DFT results

crystal; space group; system; method; remark; mean atomic volume [Å^3/atom]; experiment
Co-Ni compound CoNi5; #65; -; PET-OMat-S (machine-learned potential); -; 11; -
Ti-Cu compound Ti2Cu3; #139; -; r2SCAN meta-GGA; -; 14; volume 13.77 Å³/atom (diffraction)
barium hafnium bismuth oxide (Ba2HfBiO6); #2; -; SevenNet-0 (machine-learned potential); doubtful; 16; -
YTaN2O; #99; P = 5 GPa; r2SCAN meta-GGA; -; 13; -
GeH2Cl2; #12; -; r2SCAN+rVV10; -; 21; -
WTi2Si2C5; #160; P = 5 GPa; PET-OMAD-S (machine-learned potential); -; 12; -
NbV3O10; P1; -; HSE06 hybrid DFT; -; 13; -
Ni-Ag-Cu compound NiAgCu5; #160; (0001) in-plane biaxial strain of +1%; HSE06 hybrid DFT; -; 13; -
In2Ga2AsSb3; #166; under uniaxial strain of -2.25% in the [0001] direction; DFT (PBEsol); -; 24; -
mercuric sulfide; #160; -; HSE06 hybrid DFT; -; 26; HgS (F-43m): volume 25.05 Å³/atom (diffraction)
lead mercury zinc selenide (PbHg2Zn2Se5); #160; -; PET-OMat-S (machine-learned potential); -; 29; -
barium gold hafnium sulfide (BaAu2HfS4); #23; -; HSE06 hybrid DFT; -; 27; -
Nb7C2N5; Immm; +2% biaxial strain in the (010) plane; DFT (PBEsol); -; 11; -
C10H14MgN4O8; #2; -; rVV10; -; 9; volume 9.69 Å³/atom (293 K, diffraction)
titanium indium nitride (Ti7InN2); #225; -; r2SCAN meta-GGA; -; 15; -
In3P2As; #119; -; DFT (PBEsol); -; 26; -